Simulation summary

At the HSE06 hybrid DFT level, a neutral native As interstitial in orthorhombic strontium arsenide SrAs (No. 71) (32-atom cell) shows a theoretical widest gap near the Fermi level of 0.262 eV and a theoretical gap between filled and empty levels of 0.000 eV.

According to DFT (PBEsol), a Cl substitutional on Br in orthorhombic Y3O4Br (No. 63) (1 in 4) has a theoretical widest gap near the Fermi level of 4.244 eV and a theoretical gap between filled and empty levels of 4.244 eV.

According to TM, a neutral H interstitial in Ca3UO6 (R-3) (40-atom cell) has a theoretical widest gap near the Fermi level of 2.167 eV and a theoretical gap between filled and empty levels of 0.000 eV.

According to HSE06 hybrid DFT, tetragonal strontium aluminum oxide Sr3Al2O6 (No. 139) has a theoretical widest gap near the Fermi level of 3.677 eV and a theoretical gap between filled and empty levels of 3.677 eV. In experiments on Sr3Al2O6 (Pa-3), the band gap is 6.3 eV.

At the DFT (PBEsol) level, a neutral O vacancy (next to 3 Mg and 1 Zn) in hexagonal magnesium zinc oxide MgZnO2 (No. 186) (32-atom cell) shows a theoretical widest gap near the Fermi level of 1.175 eV and a theoretical gap between filled and empty levels of 1.175 eV. Experimentally, MgZnO2 (alloy, P63mc) has a band gap of 4.5 eV (film).

At the GAM level, monoclinic Ge7S2Se3Te2 (No. 8) shows a theoretical widest gap near the Fermi level of 0.267 eV and a theoretical gap between filled and empty levels of 0.267 eV.

At the r2SCAN+D3(BJ) level, a Ga substitutional on B in hexagonal NaBC (No. 187) (1 in 12) shows a theoretical widest gap near the Fermi level of 0.625 eV and a theoretical gap between filled and empty levels of 0.625 eV.

According to DD-RSH-CAM, SnS2 (Fd-3m) has a theoretical widest gap near the Fermi level of 2.536 eV and a theoretical gap between filled and empty levels of 2.536 eV. When SnS2 (CdI2 type, P-3m1) is measured, the band gap is 2.22 eV (single crystal, 300 K, indirect, allowed transitions, optical absorption).

According to HSE06 hybrid DFT, a neutral La vacancy in tetragonal barium lanthanum iron sulfide BaLa2FeS5 (No. 140) (36-atom cell) has a theoretical widest gap near the Fermi level of 0.774 eV, a theoretical gap between filled and empty levels of 0.000 eV, a net spin moment of the cell of 19 μB and a largest spin moment on one atom of 3.777 μB.

According to vdW-DF-C09, a neutral O vacancy (4-fold site) in hexagonal lanthanum lutetium oxide LaLuO3 (No. 194) (30-atom cell) has a theoretical widest gap near the Fermi level of 2.627 eV and a theoretical gap between filled and empty levels of 0.134 eV. In experiments on LaLuO3 (Pnma), the optical gap is 5.6 eV (at an unstated temperature, on a single crystal).

According to HSE12s, a neutral S vacancy (site 4 of 4) in monoclinic indium gallium sulfide In3GaS4 (No. 6) (32-atom cell) has a theoretical widest gap near the Fermi level of 1.054 eV and a theoretical gap between filled and empty levels of 1.054 eV.

At the GW (G0W0@r2SCAN) level, a neutral native Se interstitial in monoclinic PbCd5S3Se3 (No. 8) (36-atom cell) shows a theoretical widest gap near the Fermi level of 1.810 eV and a theoretical gap between filled and empty levels of 1.810 eV.

At the HSE06 hybrid DFT level, a neutral native N interstitial in orthorhombic Hf3N2O3 (No. 36) (32-atom cell) shows a theoretical widest gap near the Fermi level of 2.166 eV, a theoretical gap between filled and empty levels of 2.166 eV, a net spin moment of the cell of 1 μB and a largest spin moment on one atom of 0.226 μB.

At the HISS level, B20 RuSi shows a theoretical widest gap near the Fermi level of 1.010 eV and a theoretical gap between filled and empty levels of 1.010 eV. As measured, it has a band gap of 0.26 eV (electrical transport).

At the r2SCANh level, tetragonal hafnium zirconium nickel antimonide Hf2ZrNi4Sb4 (No. 121) shows a theoretical widest gap near the Fermi level of 1.129 eV and a theoretical gap between filled and empty levels of 1.129 eV.

At the TASK level, Tl3NbS4 (I-43m) shows a theoretical widest gap near the Fermi level of 3.188 eV and a theoretical gap between filled and empty levels of 3.188 eV. Measurements on Tl3NbS4 (I-43m) find a band gap of 2.58 eV.